First-principles data

| Compound | Space group | Case | experiment | Functional | Remark | Result |
|---|---|---|---|---|---|---|
| Zr$_3$GeO$_8$ | I-42m | (110) plane strained biaxially by +2%, remaining dimensions unchanged | - | r2SCAN | - | ε(0) 24.8 |
| SrCaPd2Si2 | P4mm | - | - | HSE06 | - | lowest optical-branch frequency at the BZ center (negative for an imaginary mode) 71.35 cm^-1 |
| Al$_3$GaP$_2$Sb$_2$ | Cm | - | - | HSE06 | - | formation enthalpy -0.43 eV per atom |
| ordered Hf$_{0.75}$Zr$_{0.25}$C | Pm-3m | - | - | r²SCAN+rVV10 | - | computed bandgap 0.00 eV |
| AlY$_2$Si$_2$ | Immm | ε$_{biax}$ = +0.5% in the (001) plane | unstrained AlY2Si2 (Immm): volume 20.17 Å³/atom (diffraction) | HISS | - | average volume per atom 20.3 A^3/atom |
| ordered Sc$_{0.875}$Al$_{0.125}$N | Cmmm | - | - | r2SCAN | - | hole eff. mass (directional harmonic avg.) 0.360 m_0 |
| LiCl | P6$_3$/mmc | - | LiCl (Fm-3m): band gap 9.4 eV | HSE06 | - | computed bandgap 6.93 eV |
| Zn$_2$BeMnO$_4$ | I-42m | - | - | HSE06 | without LO-TO splitting | highest phonon wavenumber at q = 0 (without LO–TO splitting) 658 cm^-1 |